Formula; Space group; experiment; Method; Remark; ΔEf [eV atom⁻¹]
scotlandite (O₃PbS); -; O3PbS (phase not stated): formation enthalpy -669.9 kJ/mol (298 K); SevenNet-0 (machine-learned potential); -; -1.3
trigonal MoSeTe₃Zr; No. 156; -; rVV10; -; -0.5
orthorhombic HfS₈VZr₂; No. 21; -; PBEsol; -; -1.2
rhombohedral Bi₄S₃; No. 166; -; rev-vdW-DF2; -; -0.3
orthorhombic Ag₆Au₂P; No. 71; -; HSE06; -; 0.1
Na3Sr3Sb2Bi; P-62m; -; SCAN+rVV10; -; -0.9
orthorhombic Nb₂S₅; No. 51; -; MACE-MPA-0 (machine-learned potential); -; -0.5
trigonal Au₅Bi₂CoIn₂; No. 156; -; TPSS; doubtful: it includes the strain energy of another functional's geometry; 0.1
cubic BiSc; No. 221; -; mBEEF; -; -0.5
Ti3PO2; P-3m1; -; WC; doubtful: it includes the strain energy of another functional's geometry; -1.9
tetragonal Mg₂Pb₂Se₅Sn; No. 107; -; PBEsol; -; -0.7
tetragonal Ga₃Hf₅; No. 123; Ga3Hf5 (P63/mcm): formation enthalpy -363.2 kJ/mol (298 K, direct synthesis calorimetry); N12; -; -0.4